DFT results

compound & space group & functional & result & lab value \\
\hline
Y$_3$AgCuAuTe$_6$ & P3m1, No. 156 & AMSET without the carriers' screening of phonons (r²SCAN's bands fitted to HSE06's, with spin-orbit coupling) & Fröhlich scattering fraction for holes in the impurity-free crystal at 900 K 96 %; p-type power factor anisotropy at 900 K (AMSET, best-axis peak over worst-axis value at the same doping) 12.8; maximum p-type power factor along the best axis at 900 K from AMSET 11.8 μW/(cm K²); p-type conductivity at p = 10¹⁹ cm⁻³ and 900 K (AMSET) 27 S/cm; μ$_p$ from AMSET at 900 K and 10¹⁹ holes/cm³ 17 cm²/Vs & - \\
InAlSb$_2$ & Pna2$_1$, No. 33 & r²SCAN+rVV10 & bulk modulus B$_0$ 51 GPa & - \\
LiCu$_2$S$_2$ & I-42d, No. 122 & r²SCAN, for the best-conducting or the mean polarisation & energy ħω_pl of the lowest plasma resonance (highest-conductivity or mean polarisation) 1.84 eV & - \\
Hf$_6$O & P-31c, No. 163 & DFT-r2SCAN & ρ(300 K) 66 uOhm cm & - \\
alpha-MoO3 & Pnma & r²SCAN+D4 & average volume per atom 13 Å3/atom & volume = 12.68 Å³/atom (293 K, diffraction) \\
Tb$_2$CrTaO$_7$ & P4$_1$22, No. 91 & r²SCAN+U & average volume per atom 12 Å3/atom & - \\
DyMoO3 & Pnma & r²SCAN+U & enthalpy of formation -3.0 eV/atom & - \\
BeIr$_2$Se$_4$ & Fd-3m, No. 227 & DFT-r2SCAN & enthalpy of formation -0.4 eV/atom & - \\